Computed values

According to r2SCAN+D3(BJ), PtTaS₄ [P2/m, monoclinic] has an atomic volume of 19.9 Å³/atom.
According to PET-MAD-S 1.6 (machine-learned potential), wurtzite gallium monophosphide [P6₃mc, hexagonal] has an elastic stiffness constant C44 of 41.60 GPa, a ν_VRH of 0.239, a Vickers hardness (empirical model) of 7.613 GPa, an aggregate compressional wave velocity VP of 5.963 km/s, a transverse wave speed cT in a polycrystalline solid of 3.493 km/s and a Debye characteristic temperature from elastic data of 423.2 K. Experimentally, GaP (F-43m) has a Poisson's ratio of 0.31 (single crystal), a Knoop hardness of 950 kgf/mm² (25 g load, orientation-dependent), a longitudinal speed of sound of 6.32 km/s (298 K) and a transverse speed of sound of 3.75 km/s. Experimentally, GaP (zincblende, F-43m) has a Debye temperature of 456 K.
At the PET-OMAD-S (machine-learned potential) level, Ca₂K₂AsSb [P4mm, tetragonal] shows a B0 of 20 GPa.
According to PBE, InBi [P4/nmm] (-2.4% uniaxial strain along [001]) (remark: without LO-TO splitting) has a maximum zone-center phonon frequency (no LO-TO splitting) of 114 cm⁻¹.
According to PBEsol+D3(BJ), 2H-CuAlO2 [P63/mmc] (-1.2% biaxial strain in the (0001) plane) has a lowest zone-centre optic mode frequency (negative when imaginary) of 72.42 cm⁻¹ and an average electronic part of the relative permittivity of 5.892. When unstrained CuAlO2 (R-3m) is measured, the electronic permittivity is 5.1 (single crystal, in the basal plane, fit to refractive-index dispersion from interference fringes).
At the PBEsol level, PtPd4CoSi3 [Pm] (+6.75% shear strain between [001] and [010]) shows an average nearest-neighbor distance ⟨dNN⟩ of 2.399 Å, a smallest first-neighbour distance of platinum of 2.521 Å and a longest Pt–neighbour distance in the first coordination sphere of 2.931 Å.
At the r2SCAN+rVV10 level, zirconium silicon telluride [P4/nmm, tetragonal] (-3% uniaxial deformation along [110]) (remark: doubtful: it relaxed to a cell whose proportions differ from the given one's by over 8%) shows a lowest zone-centre optic mode frequency (negative when imaginary) of 70.74 cm⁻¹.
According to PBE0@PBE, Mo₄S₃Se₅ [P3m1, trigonal] has a calculated electronic band gap of 1.57 eV.
According to LDA (VWN), Zn₃Mg₂O₅ [R3̄m, rhombohedral] has a calculated electronic band gap of 1.64 eV. In the lab, Zn0.6Mg0.4O (alloy, wurtzite, P63mc) shows an optical gap of 4.35 eV (film, 298 K, approximate, excitonic absorption edge, barrier layers, optical transmittance).
At the PBE+U level, CrMgNaF₆ [P321, trigonal] shows a lattice parameter along the a axis of 8.951 Å and a c of 4.780 Å.
According to PBE, a sheet of InSe (+1% uniaxial strain along a shortest lattice vector) has an ionization potential of 5.48 eV.
At the SevenNet-l3i5 (machine-learned potential) level, Hg₄Cd₄Te₇Se [P3m1, trigonal] (+1.6% (101̄0) biaxial strain) shows an elastic strain energy of 2.893 meV atom⁻¹ and an average in-plane stress (tensile positive) of 0.806 GPa.
According to LDA, AuPd [R3̄m, rhombohedral] (+3.6% (101̄0) biaxial strain) has a near-Fermi-level density of states (DOS, window half-width ≈ 0.2 eV) of 0.640 states/eV per atom, an average electron speed at the Fermi level of 5.238 10⁵ m/s, an elastic strain energy of 25.59 meV atom⁻¹ and an average in-plane stress (tensile positive) of 7.687 GPa.
According to PBE, Co₃Rh₃Ti₂ [P4̄m2, tetragonal] (+1.5% (001) biaxial strain) has a relative change in the (001) interplanar spacing of -1.626 %.
At the SevenNet-0 (machine-learned potential) level, ZnCdMg₄O₆ [P3̄m1, trigonal] (-2% uniaxial deformation along [112̄0]) shows an atomic volume of 10.3 Å³/atom.
At the PBEsol level, LuYSe₂F₂ [R3̄m, rhombohedral] (-0.8% (0001) biaxial strain) shows a me* of 0.50 m₀.
According to MACE-MPA-0 (machine-learned potential), aluminum orthoniobate [I4₁/a, tetragonal] has a G_VRH of 40.54 GPa, a Young's modulus E in the Hill approximation of 113.1 GPa, a ν_VRH of 0.394, an aggregate compressional wave velocity VP of 6.797 km/s, a transverse wave speed cT in a polycrystalline solid of 2.839 km/s and a Debye characteristic temperature from elastic data of 442.1 K.
At the PBE level, B2 MgLa [Pm-3m] (-3% biaxial strain in the (001) plane) shows a calculated density of 4.464 g/cm^3, an average nearest-neighbor distance ⟨dNN⟩ of 3.407 Å, a smallest first-neighbour distance of magnesium of 3.407 Å, a longest Mg–neighbour distance in the first coordination sphere of 3.407 Å and a relative change in the (001) interplanar spacing of 3.807 %.
According to r2SCAN, rock-salt germanium(II) selenide (at a pressure of 2 GPa) has a lattice parameter along the a axis of 5.564 Å, a calculated density of 5.847 g/cm^3, an average nearest-neighbor distance ⟨dNN⟩ of 2.782 Å, a smallest first-neighbour distance of selenium of 2.782 Å, a longest Se–neighbour distance in the first coordination sphere of 2.782 Å and a relative change in volume ΔV/V0 of -2.930 %. Measurements on GeSe (high-temperature cubic B1, Fm-3m) at ambient pressure find a = 5.73 Å. Measurements on GeSe (orthorhombic, Pnma) at ambient pressure find a density of 5.6 g/cm³ (298 K).
According to LDA, 3R-TaS2 [R3m] has a near-Fermi-level density of states (DOS, window half-width ≈ 0.2 eV) of 0.732 states/eV per atom, an average electron speed at the Fermi level of 2.893 10⁵ m/s and a ΔE relative to 2H of 6.17 meV atom⁻¹.
According to MACE-MPA-0 (machine-learned potential), ZrCaSi₂ [Amm2, orthorhombic] has a formation enthalpy of -0.57 eV per atom.
At the LDA level, Zr₂CN [Fmmm, orthorhombic] (remark: doubtful: it includes the strain energy of another functional's geometry) shows a total energy with respect to the Pmmn-ordered phase of -0.697 meV atom⁻¹.
According to PBEsol, NiPt₃Ge₂Si₂ [Pm, monoclinic] has a near-Fermi-level density of states (DOS, window half-width ≈ 0.2 eV) of 0.292 states/eV per atom.
According to PBEsol, AlGa₂InAs₄ [Pm, monoclinic] has a directional harmonic mean hole mass ⟨1/mh*⟩⁻¹ of 0.085 m₀.
According to HSE06@PBE, TaGaAs₂Cl₂ [Pm, monoclinic] (at a pressure of 1 GPa) has a calculated minimum direct band gap of 0.991 eV.
At the MACE-MPA-0 (machine-learned potential) level, Ag6Cu6Sn3Sb [Pmm2] shows a B0 of 77 GPa.
At the MACE-MPA-0 (machine-learned potential) level, VTaCN [Pmm2, orthorhombic] (-1.5% uniaxial deformation along [100]) shows an atomic volume of 10.1 Å³/atom.
At the rigid-ion Morse (force field) level, α-quartz germanium(IV) oxide (-1.2% (0001) biaxial strain) shows an atomic volume of 16.2 Å³/atom. Measurements on unstrained GeO2 (P3221) find a volume of 13.53 Å³/atom (diffraction).
At the PBEsol level, Ga₃Sc₂YN₆ [P3m1, trigonal] (at a pressure of 6 GPa) shows an atomic volume of 10.5 Å³/atom.
According to r2SCAN, Ni4GeSi3 [R3] (+1% biaxial strain in the (0001) plane, other dimensions held) has a near-Fermi-level density of states (DOS, window half-width ≈ 0.2 eV) of 0.321 states/eV per atom, an elastic strain energy of 2.876 meV atom⁻¹ and an average in-plane stress (tensile positive) of 3.944 GPa.
At the PBE level, TiFe₅O₈ [R3̄m, rhombohedral] (lattice parameters set to Fe₅NiO₈ values) shows an average nearest-neighbor distance ⟨dNN⟩ of 1.899 Å and a ⟨dNN⟩ (Ti site, 6-fold coordination) of 1.966 Å.
According to HSE06@PBE, Al₂AsSb [R3m, rhombohedral] has a calculated minimum direct band gap of 0.958 eV.